DFT (r2SCAN) gives La6NiGe2S14 [P3] (remark: without LO-TO splitting) a highest Γ-point phonon frequency of 426 cm⁻¹. r²SCAN+rVV10 and r²SCAN gives α-zinc chloride a main Raman peak position of 234 cm⁻¹, a percentage share of the strongest Raman line in the spectrum's area of 52, a Raman scattering efficiency of the most intense mode of 150 ×10⁻⁹ per cm per sr, a Raman scattering efficiency dS/dΩ summed over all modes of 290 ×10⁻⁹ per cm per sr and a mean optical dielectric constant of 3.00. r²SCAN+rVV10 gives SrCuInTe3 [P21/m] (at 300 K) a heat-carrier mean free path (median) of 13 nm, a thermal-conductivity-weighted median phonon group velocity of 1.6 km/s and a median lifetime of heat-carrying phonons of 8.2 ps. DFT (r2SCAN) gives Mo2Ga2C [P63/mmc] a bulk resistivity at room temperature of 27.0 μΩ-cm. Measurements on Mo2Ga2C (P63/mmc) find a resistivity of 52.5 μΩ cm (polycrystal, 295 K). DFT (r2SCAN) gives CuZn2AlS4 [I-42m] a first moment of the normalized copper partial phonon density of states of 114 cm⁻¹, a first moment of the normalized zinc partial phonon density of states of 149 cm⁻¹, a first moment of the normalized aluminum partial phonon density of states of 332 cm⁻¹ and a first moment of the normalized sulfur partial phonon density of states of 280 cm⁻¹. HSE06+SOC predicts that positive charge carriers (holes) in wurtzite indium phosphide [P63mc] has a thermoelectric power at room temperature and a carrier density of 1e+18 cm⁻³ of 470 μV/K, a thermoelectric power at room temperature and a carrier density of 1e+19 cm⁻³ of 283 μV/K, a thermoelectric power at room temperature and a carrier density of 1e+20 cm⁻³ of 127 μV/K and a thermoelectric power at room temperature and a carrier density of 1e+21 cm⁻³ of 42 μV/K. DFT (r2SCAN) gives CaScO(BO3) [Pnma] (at T = 300 K) a frequency at 50% cumulative lattice thermal conductivity of 88 cm⁻¹ and a frequency at 90% cumulative lattice thermal conductivity of 283 cm⁻¹. HSE06+SOC predicts that mobile electrons in ordered Sr0.5Ca0.5F2 [R-3m] has a largest ratio of power factor to scattering time at room temperature of 3.1 ×10¹⁰ W/(m K² s), a largest ratio of power factor to scattering time at 600 K of 8.5 ×10¹⁰ W/(m K² s) and a largest ratio of power factor to scattering time at 900 K of 15 ×10¹⁰ W/(m K² s). DFT (r2SCAN) gives Tm2O3 [Ia-3] (at 600 K) a frequency at 50% cumulative lattice thermal conductivity of 48 cm⁻¹ and a frequency at 90% cumulative lattice thermal conductivity of 119 cm⁻¹. r²SCAN+rVV10 gives Cs2Pd3US6 [Fmmm] a total magnetic moment per atom of 0.17 μ_B/atom. DFT (r2SCAN) gives La4FeOS6 [Cm] (at T = 600 K) a frequency at 50% cumulative lattice thermal conductivity of 32 cm⁻¹ and a frequency at 90% cumulative lattice thermal conductivity of 141 cm⁻¹. DFT (r2SCAN) predicts that Al2GeO5 [Cmcm] (at T = 300 K) has a lattice thermal conductivity (k_L) of 10 W/(m K), a κ_L (isotopically pure) of 10 W/(m K), a lattice thermal conductivity at a grain size of 100 nm of 6.0 W/(m K), a lattice contribution to the thermal diffusivity of 3.6 mm²/s, a C_V per unit volume of 2.81 MJ/(m³ K) and a mode-heat-capacity-weighted average anharmonic linewidth as a percentage of frequency of 3.3. HSE06+SOC gives mobile electrons in Ba3MoO6 [C2/m] a thermoelectric power at room temperature and a carrier density of 1e+18 cm⁻³ of -499 μV/K, a thermoelectric power at room temperature and a carrier density of 1e+19 cm⁻³ of -305 μV/K, a thermoelectric power at room temperature and a carrier density of 1e+20 cm⁻³ of -149 μV/K and a thermoelectric power at room temperature and a carrier density of 1e+21 cm⁻³ of -62 μV/K. HSE06+SOC predicts that mobile electrons in defect chalcopyrite magnesium gallium selenide has a thermoelectric power at 600 K and a carrier density of 1e+18 cm⁻³ of -382 μV/K, a thermoelectric power at 600 K and a carrier density of 1e+19 cm⁻³ of -195 μV/K and a thermoelectric power at 600 K and a carrier density of 1e+20 cm⁻³ of -65 μV/K. hybrid DFT (HSE06) gives electrons in NdZnAsO [P4/nmm] a thermoelectric power at 900 K and a carrier density of 1e+18 cm⁻³ of -595 μV/K, a thermoelectric power at 900 K and a carrier density of 1e+19 cm⁻³ of -400 μV/K, a thermoelectric power at 900 K and a carrier density of 1e+20 cm⁻³ of -226 μV/K and a thermoelectric power at 900 K and a carrier density of 1e+21 cm⁻³ of -99 μV/K. r²SCAN+rVV10 predicts that NiGa2Se4 [P-3m1] has a highest phonon frequency ω_max of 316 cm⁻¹, a phonon band centre of 163 cm⁻¹, a Debye temperature θ_D from the average phonon frequency of 314 K, a maximum phonon gap width Δω_max of 33 cm⁻¹, a vibrational energy at 0 K of 30.4 meV per atom and a specific heat c_v at 298 K of 0.320 J/(g K).